DFT results

Within PBE0, ordered InTe0.5S0.5 (#69) (+1.6% [001] uniaxial strain) is found to have a calculated min. direct gap of 0.995 eV.

ordered Sc0.5Al0.5N (#123) (sheared by +1.5% between the [100] and [001] axes) was studied in optB86b-vdW, where its calculated min. direct gap equals 0.662 eV.

Within DFT (r2SCAN), Ga3B2N5 (#119) is found to have a cell volume per atom of 9.0 Å³/atom.

Al3Pt2 (R-3m) (on the lattice of Al3Ni2) was studied in DFT (PBEsol) (remark: doubtful), where its mean density of states in a window of roughly ±0.2 eV centred on EF equals 0.438 states/eV per atom.

BiRuFe2O6 (R3) (+3.6% shear strain between [0001] and [1-100]) was studied in DFT (PBE), where its magnetic moment equals 0.10 Bohr magnetons per atom.

Experiment gives NiNd2O4 (I4/mmm) at ambient pressure a volume of 12.96 Å³/atom (diffraction). Within SevenNet-l3i5 (machine-learned potential), NiNd2O4 (#139) (at a pressure of 6 GPa) (remark: not the ground state) is found to have a cell volume per atom of 12.7 Å³/atom.

Within PET-OMat-S (machine-learned potential), Al4Ni3Co (#123) (-1.5% isotropic strain within the (001) plane) is found to have a cell volume per atom of 11.9 Å³/atom.

ZnMg5O6 (#146) was studied in SevenNet-l3i5 (machine-learned potential), where its lowest zone-centre optic mode frequency (negative when imaginary) equals 142.8 1/cm.